First-principles data

We ran hybrid DFT (HSE06) on Ca3AlN3 [P4/mmm, no. 123] and found that its compression modulus is 80 GPa.
When SnHf2S2Se4 [C2, no. 5] is calculated with r2SCAN+D3(BJ), the mean Hf-site bond distance (CN = 6) is 2.635 angstrom.
When MgScTa [I4mm, no. 107] is calculated with DFT (PBEsol), the C13 is 40.81 GPa, the C33 is 131.1 GPa, the C44 is 46.50 GPa, the ħω_p (directional average) is 2.792 eV, the unscreened plasma energy in the basal plane is 3.095 eV and the ω_p ∥ c is 2.059 eV.
When RuO4 [I-42m] (at 1.5 GPa) is calculated with DFT-LDA (remark: without LO-TO splitting), the maximum zone-center phonon frequency (no LO-TO splitting) is 969 cm^-1.
When ordered BaPtZn0.25Cd0.75 [Imm2, no. 44] is calculated with DFT (PBEsol), the average volume per atom is 27 A^3/atom.
When ordered Sn0.375Ge0.375Si0.25 [P3m1, no. 156] is calculated with MACE-MPA-0 (machine-learned potential), the average volume per atom is 27 A^3/atom.
We ran hybrid DFT (HSE06) on Sc2GaN3 [P2/m, no. 10] (at the lattice parameters of Sc2AlN3) and found that its calculated smallest direct gap is 1.667 eV.
When ordered Ga0.2Al0.8Sb [Cm, no. 8] is calculated with DFT (r2SCAN), the lattice constant a is 14.47 angstrom, the length of lattice vector b is 4.366 angstrom, the cell parameter along the c axis is 10.68 angstrom, the density is 4.449 g/cm3, the nearest-neighbor distance averaged over all atoms is 2.668 angstrom and the lattice angle β of the conventional cell is 119.5 °.
We ran hybrid DFT (HSE06) on AgGaCl4 [I-4, no. 82] and found that its calculated electronic band gap is 5.0 eV.
When In4BP4Sb [R3m] (at 3 GPa) is calculated with hybrid DFT (HSE06), the average volume per atom is 24 A^3/atom.
We ran DFT (r2SCAN) on ordered ZnSn0.5Si0.5N2 [I-4, no. 82] (biaxial ε_∥ = -2%, (001) plane) (remark: without LO-TO splitting) and found that its maximum zone-center phonon frequency (no LO-TO splitting) is 813 cm^-1.
When In2AlBAs4 [Amm2, no. 38] (at the lattice parameters of In2AlBP4) is calculated with DFT (r2SCAN), the nearest-neighbor distance averaged over all atoms is 2.250 angstrom.
We ran DFT (PBEsol) on K3VO4 [I-42m, no. 121] and found that its lowest Γ-point phonon frequency excluding acoustic modes (imaginary reported as negative) is 68.31 cm^-1, its ⟨ε_∞⟩ is 2.618, its long-wavelength index of refraction (isotropic average) is 1.618 and its birefringence (n_e − n_o) is 0.000.
In the lab, TlSbTe2 (R-3m) shows a volume of 32.93 Å³/atom (diffraction). We ran hybrid DFT (HSE06) on TlSbTe2 [R3m] and found that its average volume per atom is 34 A^3/atom.
We ran DFT (r2SCAN) on BaSrPdSi [R3m] and found that its average volume per atom is 36 A^3/atom.
When GeS [R-3m] is calculated with DFT-LDA, the lowest Γ-point phonon frequency excluding acoustic modes (imaginary reported as negative) is 89.15 cm^-1.
When Li4CdN2 [R-3m, no. 166] is calculated with DFT (r2SCAN), the electron effective mass m* is 0.62 m_0.
When NbRh2Hg [I4/mmm, no. 139] (biaxial ε_∥ = +1%, (001) plane) is calculated with DFT (PBEsol), the electronic DOS in a window of about ±0.2 eV centered on the Fermi energy is 0.425 states/eV per atom, the average band velocity magnitude at E_F is 5.451 10⁵ m/s, the strain energy E_s is 2.190 meV/atom and the half-trace of the in-plane stress tensor (compression negative) is 2.226 GPa.
We ran AM05 on SrAuIn2Ge [I4mm, no. 107] (uniaxial strain ∥ [110]: +1%) and found that its electronic DOS in a window of about ±0.2 eV centered on the Fermi energy is 0.275 states/eV per atom.
In the lab, unstrained ScSbNi2O6 (R3) shows a highest zone-centre phonon of 723 cm⁻¹ (polycrystal, unpolarised Raman). We ran SevenNet-l3i5 (machine-learned potential) on ScSbNi2O6 [R3] (-0.5% biaxial strain in the (11-20) plane) (remark: not the ground state; without LO-TO splitting) and found that its maximum zone-center phonon frequency (no LO-TO splitting) is 670 cm^-1.
We ran DFT (PBEsol) on NaBiS2 [Pm, no. 6] and found that its density is 5.265 g/cm3, its nearest-neighbor distance averaged over all atoms is 2.664 angstrom, its lattice constant a is 4.024 angstrom, its length of lattice vector b is 4.024 angstrom, its cell parameter along the c axis is 5.767 angstrom and its lattice angle β of the conventional cell is 90.09 °.
We ran DFT (r2SCAN) on Lu2Pd2PBiO2 [P4mm, no. 99] (at the lattice parameters of La2Pd2PBiO2) (remark: without LO-TO splitting) and found that its maximum zone-center phonon frequency (no LO-TO splitting) is 455 cm^-1.
When MgPbSn4Se5S [Pm, no. 6] is calculated with DFT (PBEsol), the average volume per atom is 26 A^3/atom.
We ran SOGGA on KScS2 [R-3m, no. 166] and found that its heat of formation is -1.8 eV per atom.
When IrAg2CuAl4 [P3m1, no. 156] (uniaxial strain ∥ [11-20]: -0.8%) is calculated with DFT (PBEsol), the calculated electronic band gap is 0.0 eV.
We ran MACE-MPA-0 (machine-learned potential) on TaMn4Ru [F-43m] (remark: without LO-TO splitting) and found that its maximum zone-center phonon frequency (no LO-TO splitting) is 153 cm^-1.
When ordered HgPbTe1.5Se0.5 [Fmm2, no. 42] is calculated with HISS+SOC, the calculated electronic band gap is 0.4 eV.
We ran DFT (PBEsol) on Tl2NiBr5 [I4mm, no. 107] (remark: without LO-TO splitting) and found that its maximum zone-center phonon frequency (no LO-TO splitting) is 283 cm^-1.
We ran LAK on Al4P2AsSb [I-4] (remark: doubtful: it includes the strain energy of another functional's geometry) and found that its heat of formation is -0.5 eV per atom.
We ran DFT (r2SCAN) on Ca2N2F [C2/c, no. 15] (biaxial ε_∥ = +1%, (001) plane) and found that its lattice constant a is 12.61 angstrom, its length of lattice vector b is 4.110 angstrom, its cell parameter along the c axis is 6.105 angstrom, its density is 2.820 g/cm3, its nearest-neighbor distance averaged over all atoms is 1.918 angstrom and its distance from nitrogen to the closest atom in its first coordination shell is 1.329 angstrom.
We ran DFT (r2SCAN) on KBaSrO6I [R3, no. 146] (remark: without LO-TO splitting) and found that its maximum zone-center phonon frequency (no LO-TO splitting) is 688 cm^-1.
We ran PET-MAD-S 1.6 (machine-learned potential) on ordered Cs0.2Na0.8H [C2/m, no. 12] and found that its average volume per atom is 18 A^3/atom.